DFT results

compound	space group	case	theory	remark	result	measured
Mg6Si2N	Fm-3m	-	r2SCAN meta-GGA	-	formation energy -0.3 eV/atom	-
Cs2NiPo2	Immm	(010) surface, 8.4 Å film	vdW-DF-C09	-	ionization energy 2.7 eV	-
RuIr	P-3m1	(10-10) surface, 4.7 Å film	PET-OMAD-S (machine-learned potential)	-	surface energy 2.9 J/m2	-
intermetallic Fe2PtPdNi2	No. 123	(101) surface, slab thickness = 10.2 Å	DFT (PBEsol)	-	work function 4.7 eV	-
intermetallic Zr6AuBi2	No. 157	substitutional Nb on the Zr site (11-fold site), 1 of 18 replaced	HSE06 hybrid DFT	-	density of states within about 0.4 eV of the Fermi level 0.492 states/eV per atom	-
SrSb2 (strontium antimonide)	No. 11	(110) surface, slab thickness = 12.7 Å	r²SCAN+SOC	-	density of states within about 0.2 eV of the Fermi level 0.441 states/eV per atom	-
N1 S1 Sc2	No. 194	neutral N on the S site, 32-site supercell, all Δμ = 0 relative to the elemental phases	optB88-vdW	doubtful: it includes the strain energy of another functional's geometry	formation energy 1.4 eV	-
CaF2	Fm-3m	-	GW (G₀W₀@r²SCAN)	-	calculated widest gap near the Fermi level 10.67 eV; calculated gap between filled and empty levels 10.67 eV	band gap = 12.0 eV (approximate value)
intermetallic Co5Ni3Cu2	No. 6	neutral vacancy on the Cu sublattice (next to 6 Co, 2 Cu and 4 Ni), 40-site supercell, all Δμ = 0 relative to the elemental phases	SevenNet-l3i5 (machine-learned potential)	-	formation energy 1.1 eV	-
intermetallic Cu2Al5	No. 166	-	r2SCAN meta-GGA	-	lattice constant a 2.775 Å; lattice constant c 45.59 Å	-
Al1 As2 In2 Sb1	No. 8	(010) surface, slab thickness = 4.3 Å	HSE06 hybrid DFT	-	calculated band gap 2.1 eV	-
intermetallic Fe4CoGa2	No. 166	-	r2SCAN meta-GGA	doubtful; without LO-TO splitting	highest zone-center phonon frequency 286 cm-1	-
intermetallic MoRh4Pt4	No. 139	(100) surface, slab thickness = 12.2 Å	r²SCAN+SOC	-	work function 5.1 eV	-
Cl2 H3 Rb5	No. 12	-	vdW-DF-cx	doubtful: it includes the strain energy of another functional's geometry	formation energy -1.1 eV/atom	-
VB (vanadium boride)	No. 141	-	DFT (PBEsol)	-	volume 9 Å³/atom	VB (Cmcm): volume = 9.43 Å³/atom (diffraction)
BeCdHgTe3	Cm	-	DFT (PBEsol)	-	bulk modulus 46 GPa	-
intermetallic NiZnAl4	No. 70	-	AM05	-	density of states within about 0.4 eV of the Fermi level 0.299 states/eV per atom	-
Cd3ZnS4 (cadmium zinc sulfide)	No. 160	-	r²SCAN+rVV10	-	calculated widest gap near the Fermi level 1.615 eV; calculated gap between filled and empty levels 1.615 eV	-
Ca5As3 (calcium arsenide)	No. 193	substitutional Si on the As site, Si doping level: 16.7%	rSCAN	-	density of states within about 0.4 eV of the Fermi level 0.229 states/eV per atom	-
La8Ag2Al	C2/m	(010) surface, 7.7 Å film	HISS	doubtful: the cells may differ in a second way, such as a distortion that only some of them made, so their differences needn't come from the stated change	work function 3.0 eV	-
intermetallic Ba2SrCa	No. 99	-	DFT-LDA	-	density of states within about 0.4 eV of the Fermi level 1.121 states/eV per atom	-
Cu2P (copper phosphide)	No. 129	-	vdW-DF-C09	doubtful: it includes the strain energy of another functional's geometry	formation energy 0.0 eV/atom	-
C2 Si1 V4	No. 63	neutral vacancy on the Si sublattice, 42-site supercell, all Δμ = 0 relative to the elemental phases	DFT (PBEsol)	-	formation energy 2.1 eV	-
FrNa2Cu3P2 (francium sodium copper phosphide)	No. 166	-	HSE06 hybrid DFT	-	formation energy -0.4 eV/atom	-